Formula & Space group & System & Theory & Remark & Result & lab value \\
\hline
alpha-cristobalite GeO$_{2}$(101) slab & P4$_{1}$2$_{1}$2 & 8.2 Å thin film & HSE & - & theoretical minimum vertical band gap 5.345 eV & bulk GeO2 (rutile, P42/mnm): band gap = 4.68 eV (10 K, optical absorption) \\
rhombohedral CsIBr$_{2}$(10$\bar{1}$0) slab & R$\bar{3}$m & 14.8 Å thin film & r2SCAN+D4+SOC & - & theoretical minimum vertical band gap 2.014 eV & - \\
monoclinic Mg$_{2}$Cd$_{2}$ZnS$_{5}$ & Cm & - & HSE & - & theoretical minimum vertical band gap 3.063 eV & - \\
Al3PAs2 & C2 & - & HISS & - & theoretical minimum vertical band gap 2.425 eV; harmonic mean of the directional hole effective masses 0.294 m₀ & - \\
rhombohedral GaGeSe & R$\bar{3}$m & 2D form, 1L & HSE06+D3 & - & theoretical minimum vertical band gap 1.357 eV & - \\
monoclinic TaIrO$_{4}$(100) slab & C2/m & 17.8 Å thin film & GGA-PBEsol & - & theoretical minimum vertical band gap 0.653 eV & - \\
rhombohedral In$_{3}$Ga$_{2}$As$_{2}$Sb$_{3}$(11$\bar{2}$0) slab & R3m & 8.8 Å thin film & r²SCAN & - & theoretical minimum vertical band gap 1.105 eV & - \\
orthorhombic YAgSe$_{2}$ & P2$_{1}$2$_{1}$2$_{1}$ & - & HSE03 & - & theoretical minimum vertical band gap 1.925 eV & - \\
orthorhombic TlGaO$_{2}$ & Ima2 & - & GW (G₀W₀@PBEsol) & - & theoretical minimum vertical band gap 3.512 eV & - \\
SrAsH & P21/m & (110) surface, 9.5 Å film & HISS & - & theoretical minimum vertical band gap 1.901 eV & - \\
monoclinic SrCuInS$_{3}$(001) slab & P2$_{1}$/m & 8.1 Å thin film & HISS & - & theoretical minimum vertical band gap 1.901 eV & - \\
MgSiPAs & - & thin film exposing the (010) face, ~8 Å thick ({110} of the parent tetragonal lattice), outermost As replaced by Bi & HSE12 & - & theoretical minimum vertical band gap 1.597 eV & - \\
InAlBP3 & Pmn21 & (110) surface, 10.5 Å film & r²SCAN & - & theoretical minimum vertical band gap 0.764 eV & - \\
monoclinic Sr$_{2}$Bi$_{2}$O$_{2}$S$_{3}$ & C2/m & - & HSE & - & theoretical minimum vertical band gap 2.175 eV & - \\
Cd5SSe4 & I-4 & (100) surface, 4.8 Å film & HSE & - & theoretical minimum vertical band gap 2.656 eV & - \\
orthorhombic Sr$_{2}$CdSb$_{2}$ & Cmc2$_{1}$ & - & HSE & - & theoretical minimum vertical band gap 1.271 eV & - \\
MgZn2O3 & P-3m1 & (10-10) surface, 10.4 Å film & GGA-PBEsol & doubtful: the gap is so narrow that the bands may be crossed or inverted & theoretical minimum vertical band gap 0.038 eV & MgZn2O3 (alloy, P63mc): band gap = 3.99 eV (film, optical transmission) \\
monoclinic CaCdI$_{4}$ & C2/m & 2D form, 2 ML & HSE06+D3 & - & theoretical minimum vertical band gap 3.556 eV; harmonic mean of the directional hole effective masses 1.017 m₀ & - \\
GaAl2As3 & Cmc21 & (110) surface, 12.0 Å film & HSE & - & theoretical minimum vertical band gap 2.263 eV & - \\
Hg2Zn2STe3 & Cm & - & HSE & - & theoretical minimum vertical band gap 0.635 eV & - \\
trigonal ordered Rb$_{0.5}$K$_{2.5}$P(11$\bar{2}$0) slab & P3m1 & 5.7 Å thin film & HISS & - & theoretical minimum vertical band gap 0.531 eV & - \\
tetragonal ordered GaP$_{0.8}$Sb$_{0.2}$ & I$\bar{4}$ & - & HSE12s+SOC & - & theoretical minimum vertical band gap 2.258 eV & - \\
Mo2S2SeTe & C2/m & sheet, 2 layers & r2SCAN+D3(BJ) & - & theoretical minimum vertical band gap 1.449 eV & - \\
rhombohedral Mg$_{2}$Cd$_{2}$S$_{3}$Te(11$\bar{2}$0) slab & R3m & 4.2 Å thin film & HSE & - & theoretical minimum vertical band gap 3.392 eV & - \\